revPBE run on Co1 Fe3 Mn1 Ni3 [No. 115] finished: net magnetization = 1.76 μB per atom
SevenNet-l3i5 (machine-learned potential) run on Mn2GaB [Pmn21] finished: E_form = -0.09 eV per atom
MACE-MPA-0 (machine-learned potential) run on Pb3 S2 Se1 [No. 164] finished: bulk modulus K = 47 GPa
PBE+D3(BJ) run on Mo1 Nb3 S8 [No. 8], 2D sheet, layer number N = 1 finished: average nearest-neighbour interatomic distance = 2.441 angstrom, z_max − z_min of the atomic positions = 3.148 angstrom, lattice parameter a = 3.275 angstrom, cell length b = 11.35 angstrom
GGA-PBE run on Al1 Ga3 O6 [No. 8], Zn_Ga center (site 2 of 3), 16.7% Zn-doped finished: net magnetic moment of the simulation cell (spin only) = 1 Bohr magnetons, largest single-site spin moment (m_max) = 0.098 Bohr magnetons
LDA+SOC run on 1T-platinum diselenide finished: DOS within ~0.2 eV of E_F = 0.261 states/eV per atom
optB86b-vdW run on Hf1 Te4 Ti1 [No. 164], Ta_Hf center, 1 out of 4 finished: DOS within ~0.4 eV of E_F = 0.434 states/eV per atom
rev-vdW-DF2 run on 3R-NbS2 [R3m], sheet, 2 layers finished: energy of cleavage = 0.46 J m⁻²
MACE-MPA-0 (machine-learned potential) run on stishovite (silica), (1 1 0) facet, 15.0 Å thick film finished: surface formation energy = 1.02 J m⁻² [experimental value: SiO2 (amorphous): mean surface energy 0.26 J/m² (296 K, total surface energy, anhydrous, heat of solution)]
SevenNet-0 (machine-learned potential) run on Co1 Ge1 Ni1 Si1 [No. 26] finished: Voigt–Reuss–Hill shear modulus = 41.88 GPa, aggregate Young's modulus Y (VRH) = 115.6 GPa
GGA-PBEsol run on MnZnO2 [P-6m2], (11-20) surface, 7.1 Å film (remark: not the ground state) finished: DOS within ~0.2 eV of E_F = 0.148 states/eV per atom, spin polarization near the Fermi level = 73.63 %, largest single-site spin moment (m_max) = 4.282 Bohr magnetons
r²SCAN run on chalcopyrite ZnGeP2 [I-42d], neutral Zn vacancy, 40-atom cell finished: average displacement of first-nearest-neighbor atoms away from the defect site = -0.152 angstrom, maximum host-atom displacement = 0.158 angstrom
SevenNet-l3i5 (machine-learned potential) run on Ca3 La3 Pb2 [No. 166] finished: single-crystal elastic constant C44 = 11.28 GPa, Voigt-Reuss-Hill Poisson ratio ν_VRH = 0.314, longitudinal wave velocity of the polycrystalline aggregate = 2.891 km/s, S-wave velocity of the polycrystalline material = 1.506 km/s, θ_D from elastic constants = 155.9 K
PW91 run on Pd1 Si2 Ti1(1 0 0) surface [No. 31], 7.8 Å thick film finished: surface formation energy = 1.15 J m⁻²
RPBE run on Al1 Ga3 In2 N6 [No. 156], V_N^{×} center (site 3 of 6), supercell size: 48 atoms (remark: doubtful) finished: net magnetic moment of the simulation cell (spin only) = 0.250 Bohr magnetons, largest single-site spin moment (m_max) = 0.028 Bohr magnetons
r²SCAN run on In [R-3m], neutral In vacancy, 27-atom cell finished: average displacement of first-nearest-neighbor atoms away from the defect site = -0.158 angstrom, maximum host-atom displacement = 0.372 angstrom
GGA-PBEsol run on AlVC2 [P3m1], Zn substituting for Al (4-fold site), under +2% of biaxial strain in the (0001) plane (on the ordered crystal's own axes), 25% Zn finished: lattice parameter a = 3.465 angstrom, length of lattice vector c = 8.245 angstrom, avg. dopant–NN distance (4 neighbors) = 2.102 angstrom, lattice volume change on a per-atom basis = -0.328 %
GGA-PBE run on Al1 B1 N1 P1(11-20) surface [No. 156], 9.5 Å thick film finished: electron affinity (EA) = 3.44 eV
HSE06@PBE run on hexagonal yttrium oxysulfide(11-20) surface [No. 164], 3.8 Å thick film finished: E_vac − E_VBM = 5.72 eV
PBE+D3(BJ) run on InSb [P4/nmm], sheet, 4 layers finished: average nearest-neighbour interatomic distance = 2.994 angstrom, z_max − z_min of the atomic positions = 18.00 angstrom, average interlayer spacing = 4.805 angstrom
r²SCAN run on half-Heusler TiCoSb [F-43m], neutral Ti-on-Sb antisite, 24-atom cell finished: average displacement of first-nearest-neighbor atoms away from the defect site = -0.098 angstrom, maximum host-atom displacement = 0.098 angstrom
GGA-PBE run on In3PAsSb [Imm2], (100) surface, 11.1 Å film finished: E_vac − E_VBM = 4.65 eV
AM05 run on Pb2SnSe2Te [Imm2], (010) surface, 9.3 Å film finished: calculated lowest direct bandgap = 0.602 eV
vdW-DF-cx run on Cu2O [Pn-3m], (111) surface, 10.0 Å film finished: E_vac − E_VBM = 5.01 eV [experimental value: ionisation energy 5.78 eV ((111) face, 90 K, 6 eV laser photoemission)]